PBEsol run on Chevrel-phase LiMo6Se8, uniaxial strain ∥ [1-100]: +3% finished: c-axis lattice parameter = 11.28 angstrom, mass density = 6.768 g/cm3, average distance from each atom to its closest neighbor = 2.523 angstrom, average transverse strain = -0.986 %
PBE run on AgNi2Al in P3m1, -3.6% biaxial strain in the (10-10) plane finished: c-axis lattice parameter = 8.062 angstrom, mass density = 7.946 g/cm3, average distance from each atom to its closest neighbor = 2.472 angstrom, minimum first-shell coordination distance d_min of Al = 2.404 angstrom, maximum distance from Al to its first-shell neighbors = 2.804 angstrom, strain along the (10-10) plane normal = 4.023 %
PBEsol run on ordered Ge0.7Si0.3 in No. 160, uniaxial strain ∥ [11-20]: -1% finished: c-axis lattice parameter = 48.47 angstrom, mass density = 4.528 g/cm3, average distance from each atom to its closest neighbor = 2.405 angstrom, minimum first-shell coordination distance d_min of Ge = 2.394 angstrom, maximum distance from Ge to its first-shell neighbors = 2.456 angstrom, average transverse strain = 0.193 %
PBE run on Mg6Zn2CN in No. 123, (100) in-plane biaxial strain of -0.8% finished: c-axis lattice parameter = 8.641 angstrom, mass density = 3.080 g/cm3, average distance from each atom to its closest neighbor = 2.327 angstrom, minimum first-shell coordination distance d_min of N = 2.131 angstrom, maximum distance from N to its first-shell neighbors = 2.188 angstrom, strain along the (100) plane normal = 0.587 %
PBEsol run on HfWN2 in P-3m1, +0.5% biaxial strain in the (10-10) plane finished: c-axis lattice parameter = 5.864 angstrom, mass density = 15.07 g/cm3, average distance from each atom to its closest neighbor = 2.212 angstrom, minimum first-shell coordination distance d_min of W = 2.195 angstrom, maximum distance from W to its first-shell neighbors = 2.195 angstrom, strain along the (10-10) plane normal = -0.397 %
PBE run on TlFeO3 in No. 167, (10-10) in-plane biaxial strain of -1% finished: c-axis lattice parameter = 13.13 angstrom, mass density = 9.125 g/cm3, average distance from each atom to its closest neighbor = 2.018 angstrom, minimum first-shell coordination distance d_min of O = 1.955 angstrom, maximum distance from O to its first-shell neighbors = 1.986 angstrom, strain along the (10-10) plane normal = 0.844 %
LDA run on Al3PAs2 in No. 119, uniaxial strain ∥ [100]: +0.75% finished: c-axis lattice parameter = 16.64 angstrom, mass density = 3.331 g/cm3, average distance from each atom to its closest neighbor = 2.407 angstrom, minimum first-shell coordination distance d_min of Al = 2.378 angstrom, maximum distance from Al to its first-shell neighbors = 2.439 angstrom, average transverse strain = -0.201 %
PBEsol run on BaSrBi6 in P4/mmm, -1% uniaxial strain along [100] finished: c-axis lattice parameter = 10.22 angstrom, mass density = 9.639 g/cm3, average distance from each atom to its closest neighbor = 3.524 angstrom, minimum first-shell coordination distance d_min of Sr = 3.520 angstrom, maximum distance from Sr to its first-shell neighbors = 3.551 angstrom, average transverse strain = 0.430 %
PBEsol run on TiPdZn2 in No. 123, (100) in-plane biaxial strain of -0.8% finished: c-axis lattice parameter = 6.367 angstrom, mass density = 8.242 g/cm3, average distance from each atom to its closest neighbor = 2.624 angstrom, minimum first-shell coordination distance d_min of Pd = 2.592 angstrom, maximum distance from Pd to its first-shell neighbors = 2.592 angstrom, strain along the (100) plane normal = 1.380 %
PBEsol run on Li2NbBiO6 in No. 148, (11-20) in-plane biaxial strain of -1% finished: c-axis lattice parameter = 14.16 angstrom, mass density = 6.186 g/cm3, average distance from each atom to its closest neighbor = 1.954 angstrom, minimum first-shell coordination distance d_min of O = 1.931 angstrom, maximum distance from O to its first-shell neighbors = 2.103 angstrom, strain along the (11-20) plane normal = 0.671 %
PBEsol run on Rh2O3 in R-3c, +1.5% biaxial strain in the (10-10) plane finished: c-axis lattice parameter = 14.11 angstrom, mass density = 7.850 g/cm3, average distance from each atom to its closest neighbor = 2.037 angstrom, minimum first-shell coordination distance d_min of O = 2.036 angstrom, maximum distance from O to its first-shell neighbors = 2.084 angstrom, strain along the (10-10) plane normal = -1.629 %; vs expt.: unstrained Rh2O3 (corundum type, R-3c): a = 5.11, c = 13.82 Å; unstrained Rh2O3 (hexagonal, R-3c): density = 8.2 g/cm³ (298 K)
PBE run on TiCrC2 in No. 166, uniaxial strain ∥ [11-20]: +3% (remark: doubtful) finished: c-axis lattice parameter = 14.47 angstrom, mass density = 5.504 g/cm3, average distance from each atom to its closest neighbor = 2.065 angstrom, minimum first-shell coordination distance d_min of Cr = 2.045 angstrom, maximum distance from Cr to its first-shell neighbors = 2.085 angstrom, average transverse strain = -0.681 %
r2SCAN run on Sr2ScNbO6 in No. 87, uniaxial strain ∥ [100]: +1.5% finished: c-axis lattice parameter = 8.145 angstrom, mass density = 5.124 g/cm3, average distance from each atom to its closest neighbor = 2.125 angstrom, minimum first-shell coordination distance d_min of Sr = 2.617 angstrom, maximum distance from Sr to its first-shell neighbors = 2.880 angstrom, average transverse strain = -0.349 %
PBE run on SnSi5C4Ge2 in No. 156, (10-10) in-plane biaxial strain of +1% finished: c-axis lattice parameter = 17.54 angstrom, mass density = 4.211 g/cm3, average distance from each atom to its closest neighbor = 2.001 angstrom, minimum first-shell coordination distance d_min of C = 1.879 angstrom, maximum distance from C to its first-shell neighbors = 2.067 angstrom, strain along the (10-10) plane normal = -0.541 %
r2SCAN run on C40 VSi2 in P6422, -2.4% uniaxial strain along [11-20] finished: c-axis lattice parameter = 6.344 angstrom, mass density = 4.825 g/cm3, average distance from each atom to its closest neighbor = 2.470 angstrom, minimum first-shell coordination distance d_min of Si = 2.462 angstrom, maximum distance from Si to its first-shell neighbors = 2.664 angstrom, average transverse strain = 0.336 %; vs expt.: unstrained VSi2 (P6222): a = 4.571, c = 6.372 Å, density = 4.6 g/cm³ (300 K)
PBEsol run on trigonal K3NaCr2O8, (10-10) in-plane biaxial strain of +1% finished: c-axis lattice parameter = 7.560 angstrom, mass density = 2.777 g/cm3, average distance from each atom to its closest neighbor = 1.919 angstrom, minimum first-shell coordination distance d_min of Cr = 1.629 angstrom, maximum distance from Cr to its first-shell neighbors = 1.655 angstrom, strain along the (10-10) plane normal = -0.708 %; vs expt.: unstrained K3NaCr2O8 (hexagonal, P-3m1): density = 2.767 g/cm³; unstrained K3NaCr2O8 (P-3m1): a = 5.858, c = 7.523 Å (diffraction)
PBEsol run on Ba2ZrTiO6 in No. 123, (100) in-plane biaxial strain of -0.5% finished: c-axis lattice parameter = 8.100 angstrom, mass density = 6.212 g/cm3, average distance from each atom to its closest neighbor = 2.168 angstrom, minimum first-shell coordination distance d_min of O = 1.931 angstrom, maximum distance from O to its first-shell neighbors = 2.119 angstrom, strain along the (100) plane normal = 0.298 %
PBEsol run on FeCo3Ni3Ge in No. 99, uniaxial strain ∥ [100]: -3.6% finished: c-axis lattice parameter = 7.067 angstrom, mass density = 9.363 g/cm3, average distance from each atom to its closest neighbor = 2.428 angstrom, minimum first-shell coordination distance d_min of Ge = 2.459 angstrom, maximum distance from Ge to its first-shell neighbors = 2.542 angstrom, average transverse strain = 1.523 %
PBEsol run on Ga3NO3 in No. 176, (10-10) in-plane biaxial strain of -1.2% finished: c-axis lattice parameter = 3.072 angstrom, mass density = 4.983 g/cm3, average distance from each atom to its closest neighbor = 1.848 angstrom, minimum first-shell coordination distance d_min of Ga = 1.823 angstrom, maximum distance from Ga to its first-shell neighbors = 1.892 angstrom, strain along the (10-10) plane normal = 1.222 %
PBEsol run on TiNiSi2 in No. 123, (010) in-plane biaxial strain of +0.75% finished: c-axis lattice parameter = 3.521 angstrom, mass density = 5.409 g/cm3, average distance from each atom to its closest neighbor = 2.563 angstrom, minimum first-shell coordination distance d_min of Ni = 2.563 angstrom, maximum distance from Ni to its first-shell neighbors = 2.664 angstrom
r2SCAN+D3(BJ) run on calomel (HgCl), (100) in-plane biaxial strain of +2% finished: c-axis lattice parameter = 11.27 angstrom, mass density = 7.168 g/cm3, maximum distance from Hg to its first-shell neighbors = 2.583 angstrom, strain along the (100) plane normal = -3.552 %; vs expt.: unstrained HgCl (tetragonal, I4/mmm): density = 7.16 g/cm³ (298 K); unstrained HgCl (I4/mmm): a = 4.47, c = 10.88 Å
PBEsol run on In5P4Sb in R3m, -2% biaxial strain in the (11-20) plane finished: c-axis lattice parameter = 51.17 angstrom, mass density = 5.139 g/cm3, average distance from each atom to its closest neighbor = 2.542 angstrom, minimum first-shell coordination distance d_min of Sb = 2.708 angstrom, maximum distance from Sb to its first-shell neighbors = 2.778 angstrom, strain along the (11-20) plane normal = 1.664 %
PBE run on Sr2TiRuO6 in No. 87, (100) in-plane biaxial strain of -0.5% finished: c-axis lattice parameter = 7.845 angstrom, mass density = 5.733 g/cm3, average distance from each atom to its closest neighbor = 2.116 angstrom, strain along the (100) plane normal = 0.409 %
PBE run on Pt2CuAl in No. 123, (100) in-plane biaxial strain of +1% finished: c-axis lattice parameter = 3.567 angstrom, mass density = 14.00 g/cm3, average distance from each atom to its closest neighbor = 2.664 angstrom, minimum first-shell coordination distance d_min of Al = 2.664 angstrom, maximum distance from Al to its first-shell neighbors = 2.827 angstrom, strain along the (100) plane normal = -1.018 %
PBE run on ordered Si0.5Sn0.5 in No. 160, uniaxial strain ∥ [11-20]: -0.75% finished: c-axis lattice parameter = 52.97 angstrom, mass density = 4.385 g/cm3, average distance from each atom to its closest neighbor = 2.556 angstrom, minimum first-shell coordination distance d_min of Sn = 2.603 angstrom, maximum distance from Sn to its first-shell neighbors = 2.878 angstrom, average transverse strain = 0.209 %
PBE run on Mg2Pb3Se5 in I4/mmm, -1.6% uniaxial strain along [100] finished: c-axis lattice parameter = 29.46 angstrom, mass density = 6.619 g/cm3, average distance from each atom to its closest neighbor = 2.798 angstrom, minimum first-shell coordination distance d_min of Mg = 2.642 angstrom, maximum distance from Mg to its first-shell neighbors = 3.014 angstrom, average transverse strain = 0.461 %
r2SCAN+D3(BJ) run on CuF2 in Pbca (remark: doubtful) finished: c-axis lattice parameter = 5.487 angstrom
rVV10 run on VBN2 in No. 187 (remark: not the ground state; doubtful) finished: c-axis lattice parameter = 6.264 angstrom
PBEsol run on Hf5Nb3C8 in No. 123, (100) in-plane biaxial strain of +1.5% finished: c-axis lattice parameter = 18.45 angstrom, mass density = 10.96 g/cm3, average distance from each atom to its closest neighbor = 2.263 angstrom, minimum first-shell coordination distance d_min of Nb = 2.236 angstrom, maximum distance from Nb to its first-shell neighbors = 2.281 angstrom, strain along the (100) plane normal = -0.785 %
PBEsol run on InCuGa2O4 in P-6m2, -0.8% biaxial strain in the (10-10) plane finished: c-axis lattice parameter = 12.15 angstrom, mass density = 6.777 g/cm3, average distance from each atom to its closest neighbor = 1.961 angstrom, minimum first-shell coordination distance d_min of O = 1.832 angstrom, maximum distance from O to its first-shell neighbors = 2.234 angstrom, strain along the (10-10) plane normal = 0.541 %
PBE run on In4GaAl2P7 in No. 160, uniaxial strain ∥ [11-20]: -1.5% finished: c-axis lattice parameter = 70.23 angstrom, mass density = 3.988 g/cm3, average distance from each atom to its closest neighbor = 2.451 angstrom, minimum first-shell coordination distance d_min of P = 2.369 angstrom, maximum distance from P to its first-shell neighbors = 2.582 angstrom, average transverse strain = 0.377 %
PBEsol run on TlGaSeTe in No. 99, at p = 4 GPa (remark: doubtful) finished: c-axis lattice parameter = 7.819 angstrom, minimum first-shell coordination distance d_min of Se = 2.731 angstrom, maximum distance from Se to its first-shell neighbors = 2.731 angstrom